| Formula | Symmetry | Case | observed | Functional | Remark | Result |
|---|---|---|---|---|---|---|
| Cu3AgPO2 | P1 | - | - | r2SCAN+rVV10 | the magnetic order is undecided | net magnetic moment μ 0.00 μ_B/atom |
| TiWB2 | Amm2 | - | - | r²SCAN | - | average volume per atom 10.2 Å^3/atom |
| Ca5(BO3)3F | Cm | - | - | r²SCAN | - | compression modulus 96 GPa |
| Mg2NiTi5N8 | C2/m | - | - | r²SCAN | - | compression modulus 247 GPa |
| cobalt metastannate | R3c | - | - | r²SCAN | - | average volume per atom 11.2 Å^3/atom |
| Li13Mn17O40 | P-1 | - | - | r2SCAN+U | - | average volume per atom 9.6 Å^3/atom |
| Hf2VN4 | P6_3/mmc | - | - | r2SCAN+rVV10 | - | average volume per atom 11.5 Å^3/atom |
| Be2V(PO4)2 | P2_1/c | - | - | r2SCAN+U | - | modulus of rigidity 72 GPa; elastic modulus (E) 177 GPa |
| SrTiSi4N7 | P6_3mc | - | - | r²SCAN | - | enthalpy of formation -1.38 eV atom⁻¹ |
| Zr7CN8 | P-1 | - | - | HSE06 | - | calculated smallest direct band-gap energy Eg,dir 1.34 eV |
| La3Ag3Al2 | Cmcm | - | - | r²SCAN | - | crystallographic density Dx 6.45 g/cc; ΔE vs. competing phases 33 meV/atom; cohesive energy (E_coh) 3.81 eV atom⁻¹; Fermi-level density of states 0.74 per eV per atom |
| Mo4CP2 | Pbam | (111) slab | - | r²SCAN | - | electron work function 4.35 eV |
| Ti6CrFe5N2 | Imma | - | - | r²SCAN | - | enthalpy of formation -0.68 eV atom⁻¹ |
| Sr3NiPt5 | Imma | treated as non-magnetic | - | r²SCAN | - | crystallographic density Dx 10.42 g/cc; cohesive energy (E_coh) 5.00 eV atom⁻¹; Fermi-level density of states 0.307 per eV per atom |
| Si2Te3 | P6122 | scheme: MBD, parts: chains | - | HSE06+TS | - | interchain binding energy (HSE06+TS) 165 meV/Å |
| beta-copper thiocyanate | P6_3mc | - | band gap = 3.6 eV | HSE06 | - | calculated VBM–CBM gap 3.20 eV |